Calculated properties

Crystal & Space group & System & Theory & Result & experiment \\
\hline
TaWS4 & P-3m1, #164 & (0001) biaxial strain, ε = +2.4% & PBE+D3(BJ) & E_strain 17.37 meV/atom; half-trace of the in-plane stress tensor (compression negative) 6.249 GPa & - \\
TaAs & I41md & -0.5% biaxial strain in the (001) plane & PBEsol & strain component in the direction normal to (001) 0.573 % & - \\
SnGe2O6 & C2, #5 & C2 ordering, 33% unlike pairs & r2SCAN & formation energy from the elements -1.68 eV/atom & - \\
KHg & P-1, #2 & (001) biaxial strain, ε = +3% & MACE-MPA-0 (machine-learned potential) & volume 41.4 Å³ per atom & unstrained KHg (P-1): volume = 36.73 Å³/atom (diffraction) \\
InGa2AlSb4 & Pmm2, #25 & (100) biaxial strain, ε = -0.75% & HSE06@PBE & computed minimum vertical band gap 0.855 eV & - \\
elpasolite CLLC & - & - & RPBE & formation energy from the elements -2.39 eV/atom & - \\
ZrSiO4 & P2/c & - & PBE & density ρ 4.409 g/cc; nearest-neighbor distance averaged over all atoms 1.824 Å; a-axis length 5.317 Å; b-axis lattice constant 5.379 Å; c-axis lattice parameter 5.431 Å; conventional unit cell angle β 117.3 ° & ZrSiO4 (zircon, I41/amd): density = 4.7 g/cm³ (mineral) \\
AgInCuSn & Pmn21, #31 & +1.2% shear, axes [100] and [010] & PBEsol & DOS within ~0.2 eV of E_F 0.357 states/eV per atom; E_strain 0.291 meV/atom; shear stress 0.378 GPa & - \\